Computed values

The (112) surface of Fe5Co4 (I4/mmm) was studied in DFT (r2SCAN), where its work function equals 4.6 eV.

Within DFT (r2SCAN), PbNd4Te3 (Cmmm) is found to have a bulk modulus K of 58 GPa.

Ta2Co3Si (P63/mmc) was studied in DFT (r2SCAN), where its shear modulus of elasticity equals 135 GPa and its Young modulus equals 346 GPa.

Measurements on Mg3TeO6 (R-3) find a density of 4.47 g/cm³ (rhombohedral Mg3TeO6 type, X-ray density). Mg3TeO6 (R-3) was studied in DFT (r2SCAN), where its density equals 4.50 g cm⁻³, its E_hull (compound itself excluded from the hull) equals -50 meV/atom and its atomization energy per atom equals 4.79 eV atom⁻¹.

Within r2SCAN+D4, La2N (R-3m) is found to have a bulk modulus K of 48 GPa.

V12Ni (R-3m) was studied in revTPSS, where its ΔH_f equals 0.1 eV atom⁻¹.

Within revTPSS, Sr2Pd6Ge (C2/m) is found to have a ΔH_f of -0.5 eV atom⁻¹.

Measurements on SrZrO3 (Pnma) find a bulk modulus of 157 GPa (powder, quoted from McKnight et al. and Knight and Bull). SrZrO3 (Pnma) was studied in DFT (PBEsol), where its bulk modulus K equals 158 GPa.

A (0001)-oriented surface of Ti2Co3Sn2 (R3m) was studied in DFT (r2SCAN), where its adsorption energy E_ads of F at the r2SCAN level equals -2.451 eV.

Within DFT (r2SCAN), a (011)-oriented surface of LiCN (Pnma) is found to have an ionization energy (IE) calculated with a semilocal XC functional of 7.84 eV and a semilocal EA of 1.71 eV.

Within DFT (r2SCAN), Na2AgAs2 (C2/m) is found to have a ΔE for the lowest-energy site swap of two unlike atoms of 0.86 eV.

ScSbO4 (Pbcn) was studied in r2SCAN+rVV10, where its ΔH_f equals -2.6 eV atom⁻¹.

Hg2BeTe3 (Cc) (carriers: holes) was studied in HSE06 with spin-orbit coupling where it matters, at 300 K, where its HSE06 density-of-states hole mass m_dh equals 0.48 m₀.

Within hybrid DFT (HSE06), Sr2HfO4 (P42/ncm) is found to have a calculated E_g of 5.4 eV.

A (001)-oriented surface of Au3Sb (Pmmn) was studied in the study of adsorption in BEEF-vdW (on RPBE's structures), where its BEEF-vdW ensemble uncertainty in the H adsorption energy equals 0.22 eV, its standard deviation σ_BEEF of the binding energy of adsorbed OOH equals 0.29 eV and its standard deviation of E_ads(H) − E_ads(OOH) over the BEEF-vdW ensemble equals 0.43 eV.

Bi3GeS6 (R-3) was studied in r2SCAN+rVV10, where its density equals 5.79 g cm⁻³, its E_hull (compound itself excluded from the hull) equals 103 meV/atom and its atomization energy per atom equals 3.32 eV atom⁻¹.